{"compound": "hexagonal ThBi", "space_group": "#194", "method": "SOGGA11", "VRH shear modulus G [GPa]": 27.51, "Young's modulus E in the Hill approximation [GPa]": 73.01, "ΔE relative to the CsCl-type structure [meV per atom]": 23.43, "Voigt-Reuss-Hill Poisson ratio ν_VRH": 0.327, "polycrystalline P-wave velocity [km s⁻¹]": 3.142, "shear sound speed (polycrystalline) [km s⁻¹]": 1.594}
{"compound": "FeHg2SeTe2", "space_group": "C2/m", "method": "PBEsol", "ΔHf [eV atom⁻¹]": 0.02}
{"compound": "monoclinic C6H6BFO2", "space_group": "#14", "method": "r2SCAN+D3(BJ)", "computed direct band gap [eV]": 4.126}
{"compound": "NiAl4", "space_group": "I4/m", "method": "PBEsol", "volume per atom [Å³/atom]": 14.3}
{"compound": "monoclinic Sr2MnWO6", "space_group": "#14", "system": "+1.6% biaxial strain in the (100) plane", "method": "PBEsol0", "remark": "not the ground state", "total magnetic moment per atom [Bohr magnetons per atom]": 0.50}
{"compound": "NiAsO2", "space_group": "P1", "system": "spins alternating (110) planes", "method": "HSE06", "computed band-gap energy [eV]": 1.92}
{"compound": "monoclinic Sc2ZnSnN4", "space_group": "#6", "method": "PET-OMAD-S (machine-learned potential)", "remark": "without LO-TO splitting", "highest-frequency Γ mode without LO–TO splitting [cm⁻¹]": 657}
{"compound": "trigonal NbW3S3Se5", "space_group": "#156", "method": "v2-sregTM", "DOS near EF (about ±0.4 eV) [states/eV per atom]": 0.249}
{"compound": "rhombohedral MgCd3S2Se2", "space_group": "#160", "system": "+3% biaxial strain in the (0001) plane", "method": "WC", "computed band-gap energy [eV]": 0.16}
{"compound": "orthorhombic TiVCr2N4", "space_group": "#25", "system": "at 4.5 GPa", "method": "SCAN", "DOS near EF (about ±0.2 eV) [states/eV per atom]": 0.416, "spin polarization near the Fermi level [%]": 34.40, "largest local magnetic moment (spin contribution) [Bohr magnetons]": 2.693}
{"compound": "hexagonal LaCu", "space_group": "#194", "method": "optPBE-vdW", "ΔHf [eV atom⁻¹]": -0.15}
{"compound": "WMo3Se8", "space_group": "P-6m2", "system": "-1% biaxial strain in the (0001) plane", "method": "M06-SX", "computed direct band gap [eV]": 2.141}
{"compound": "tetragonal AgInSe2", "space_group": "#84", "measured": "AgInSe2 (I-42d): volume 27.00 Å³/atom (diffraction)", "method": "AM05", "volume per atom [Å³/atom]": 34.7}
{"compound": "monoclinic Ca3Cd4In2", "space_group": "#12", "method": "vdW-DF", "DOS near EF (about ±0.2 eV) [states/eV per atom]": 0.429}
{"compound": "SnGe", "space_group": "P63mc", "method": "r²SCAN", "theoretical density [g/cm^3]": 5.530, "average nearest-neighbour interatomic distance [angstrom]": 2.649, "lattice parameter a [angstrom]": 4.317, "c lattice constant [angstrom]": 7.119, "⟨d⟩ from the Sn site to its 4 NNs [angstrom]": 2.652}
{"compound": "tetragonal Mg3Hg2Se5", "space_group": "#119", "method": "HSE06", "lattice parameter a [angstrom]": 4.285, "c lattice constant [angstrom]": 30.00, "theoretical density [g/cm^3]": 5.237, "average nearest-neighbour interatomic distance [angstrom]": 2.606, "minimum distance from Se to its nearest neighbors [angstrom]": 2.576, "d_max from Se to its first coordination shell [angstrom]": 2.670}
{"compound": "cubic Na2O", "space_group": "#227", "system": "+1% biaxial strain in the (111) plane", "method": "PBEsol", "computed direct band gap [eV]": 1.346}
{"compound": "triclinic C52H32N6", "space_group": "#2", "system": "at 1 GPa", "method": "HSE06+D3(BJ)", "remark": "doubtful: the cell isn't fully relaxed", "lowest zone-center optical phonon frequency (negative if imaginary) [cm⁻¹]": 41.00}
{"compound": "tetragonal CuPS3", "space_group": "#136", "measured": "a = 5.256, c = 15.066 Å (X-ray diffraction)", "method": "PBEsol", "lattice parameter a [angstrom]": 5.251, "c lattice constant [angstrom]": 14.80, "theoretical density [g/cm^3]": 3.105, "average nearest-neighbour interatomic distance [angstrom]": 2.093}
{"compound": "W2N3I3", "space_group": "Pm", "method": "LDA+U", "remark": "doubtful", "DOS near EF (about ±0.2 eV) [states/eV per atom]": 0.463}
{"compound": "orthorhombic Sc6Co2Ru3", "space_group": "#71", "method": "LDA", "DOS near EF (about ±0.4 eV) [states/eV per atom]": 0.740}
{"compound": "orthorhombic Ta4CoNi", "space_group": "#66", "method": "PBEsol", "ΔHf [eV atom⁻¹]": -0.26}
{"compound": "In2AlSb3", "space_group": "Cmcm", "method": "LDA", "remark": "doubtful: it includes the strain energy of another functional's geometry", "ΔHf [eV atom⁻¹]": 0.00}
{"compound": "tetragonal Ba2Cd4InSi3", "space_group": "#115", "system": "on the lattice of Ba2Ag4InSi3", "method": "PBEsol", "computed band-gap energy [eV]": 0.00}
{"compound": "tetragonal Pb3Hg2S3Te2", "space_group": "#119", "method": "HSE06", "ΔHf [eV atom⁻¹]": -0.24}
{"compound": "MoRuCo", "space_group": "P63/mmc", "system": "+1.5% uniaxial strain along [1-100]", "method": "vdW-DF2", "computed band-gap energy [eV]": 0.00}
{"compound": "trigonal FeCoRuGe", "space_group": "#156", "system": "P3m1 order with 33% unlike pairs", "method": "r²SCAN", "DOS near EF (about ±0.4 eV) [states/eV per atom]": 0.317, "spin polarization near the Fermi level [%]": 54.67, "largest local magnetic moment (spin contribution) [Bohr magnetons]": 3.200}
{"compound": "monoclinic Y2SnGeO7", "space_group": "#8", "method": "PBEsol", "remark": "doubtful", "hole eff. mass (directional harmonic avg.) [m_e]": 2.343}
{"compound": "CoMn", "space_group": "P3m1", "system": "+2.4% biaxial strain in the (10-10) plane", "method": "PBEsol+SOC", "DOS near EF (about ±0.2 eV) [states/eV per atom]": 1.389, "largest local magnetic moment (spin contribution) [Bohr magnetons]": 1.361, "maximum absolute local orbital moment [Bohr magnetons]": 0.061}
{"compound": "tetragonal Pb4MnSe2Te3", "space_group": "#107", "system": "+2.4% biaxial strain in the (001) plane", "method": "TPSSh", "remark": "not the ground state", "total magnetic moment per atom [Bohr magnetons per atom]": 0.50}
{"compound": "cubic Laves phase ZrCo2", "system": "+1.5% biaxial strain in the (001) plane", "method": "r2SCAN-L", "DOS near EF (about ±0.2 eV) [states/eV per atom]": 1.316, "E(ε) − E(0) [meV per atom]": 5.080, "mean biaxial stress (tension positive) [GPa]": 4.157}
{"compound": "trigonal NaLiZnSe2", "space_group": "#156", "method": "r²SCAN", "hole eff. mass (directional harmonic avg.) [m_e]": 0.583}